DFT results

Calculations on corundum-type Ta2Mg4O9 [P-3c1] with SevenNet-0 (machine-learned potential) yield a volume per atom of 11 Å³/atom. Experiment gives it a volume of 10.82 Å³/atom (diffraction).
With DFT (r2SCAN), we obtain for TlAgO2 [R-3m] (+1.2% biaxial strain in the (11-20) plane) a volume per atom of 16 Å³/atom.
Calculations on SrGe4Se4S [Immm] with DFT (r2SCAN) yield a volume per atom of 24 Å³/atom.
Calculations on cubic Pd3Np with MACE-MPA-0 (machine-learned potential) yield a volume per atom of 18 Å³/atom. In the lab, Pd3Np (Pm-3m) shows a volume of 16.84 Å³/atom (diffraction).
With WC, we obtain for AuNaTe2 [C2/m] (-1% biaxial strain in the (001) plane) (remark: doubtful: it relaxed to a cell whose proportions differ from the given one's by over 8%) a volume per atom of 31 Å³/atom.
With DFT-PBEsol, we obtain for Si6CSn4Ge [P1] (at 4 GPa) a volume per atom of 21 Å³/atom.
With DFT-PBEsol, we obtain for HfZrO4 [P-4m2] (+1.2% biaxial strain in the (001) plane) a volume per atom of 11 Å³/atom.
With rVV10, we obtain for titanium monoboride [Pnma] (+2.4% biaxial strain in the (010) plane) a volume per atom of 11 Å³/atom. When unstrained TiB (Pnma) is measured, the volume is 10.67 Å³/atom (diffraction).
Calculations on Pt2La2SiGe3 [Amm2] (+3% uniaxial strain along [001]) with PET-OMat-S (machine-learned potential) yield a volume per atom of 21 Å³/atom.
Calculations on NbZrGe2 [P-6m2] (at 5 GPa) with MACE-MPA-0 (machine-learned potential) yield a volume per atom of 18 Å³/atom.
Calculations on In4GeO3 [I4/mmm] with DFT (r2SCAN) yield a volume per atom of 17 Å³/atom.
With hybrid DFT (HSE06), we obtain for SbAs3Te6 [P21/m] (+1.2% biaxial strain in the (001) plane) a volume per atom of 32 Å³/atom.
Calculations on ZnIrCa2O6 [R3] with DFT (r2SCAN) yield a volume per atom of 12 Å³/atom.
With DFT (r2SCAN), we obtain for Sc4Ru3Pd [Cmmm] a volume per atom of 17 Å³/atom.
Calculations on beta-SnS [Cmcm] (+2% biaxial strain in the (001) plane) with DFT-PBEsol yield a volume per atom of 24 Å³/atom. As measured, unstrained SnS (Pnma) has a volume of 24.54 Å³/atom (diffraction).
With DFT (r2SCAN), we obtain for CoFeY [Imma] a volume per atom of 16 Å³/atom.
With DFT-PBEsol, we obtain for rhombohedral LaFeO3 [R-3c] (-1% uniaxial strain along [11-20]) (remark: doubtful) a volume per atom of 11 Å³/atom. Measurements on unstrained LaFeO3 (Pnma) find a volume of 12.11 Å³/atom (diffraction).
Calculations on Pt3Ti2ZrSi3 [P3m1] (-1% biaxial strain in the (0001) plane) with PET-OMat-S+D3(BJ) (machine-learned potential) yield a volume per atom of 17 Å³/atom.
Calculations on Bi2SiN2O2 [P-3m1] with DFT (LDA) yield a volume per atom of 16 Å³/atom.
With CHGNet 0.3.0 (machine-learned potential), we obtain for alpha-VSr2O4 (+0.75% biaxial strain in the (001) plane) a volume per atom of 14 Å³/atom. Experiment gives unstrained VSr2O4 (I4/mmm) a volume of 13.22 Å³/atom (diffraction).
Calculations on Ba2AuAg3Ge4 [P-4m2] (at 1.5 GPa) with PET-OMat-S (machine-learned potential) yield a volume per atom of 23 Å³/atom.
Calculations on marcasite iron disulfide (+2.4% uniaxial strain along [010]) with PET-OMAD-S+D3(BJ) (machine-learned potential) yield a volume per atom of 13 Å³/atom. Experiment gives unstrained FeS2 (Pnnm) a volume of 13.61 Å³/atom (diffraction).
Calculations on AlAgPtSc [F-43m] with HSEsol+SOC yield a volume per atom of 16 Å³/atom.
With DFT (r2SCAN), we obtain for Fe4VSc3 [R-3m] (remark: doubtful) a volume per atom of 16 Å³/atom.
Calculations on GaInB4As6 [Cm] (-3% uniaxial strain along [001]) with hybrid DFT (HSE06) yield a volume per atom of 17 Å³/atom.
Calculations on ilmenite zinc metastannate (-3% uniaxial strain along [0001]) with DFT (r2SCAN) yield a volume per atom of 11 Å³/atom.
With hybrid DFT (HSE06), we obtain for bismuth tungstate [Aea2] (+2% biaxial strain in the (100) plane) a volume per atom of 15 Å³/atom. In the lab, unstrained Bi2WO6 (Pca21) shows a volume of 13.53 Å³/atom (296 K, diffraction).
With mBEEF, we obtain for Sr4AsBr5 [C2/m] a volume per atom of 37 Å³/atom.
With DFT (r2SCAN), we obtain for Al2CoRh2FeMn2 [P-4m2] (remark: doubtful) a volume per atom of 13 Å³/atom.
With DFT-PBEsol, we obtain for zinc-blende SiGe [F-43m] (-1% uniaxial strain along [001]) a volume per atom of 21 Å³/atom.
With DFT-PBEsol, we obtain for CrB-type vanadium monoboride a volume per atom of 9 Å³/atom. In experiments on VB (Cmcm), the volume is 9.43 Å³/atom (diffraction).
With DFT-PBEsol, we obtain for MoTaCN [P3m1] a volume per atom of 11 Å³/atom.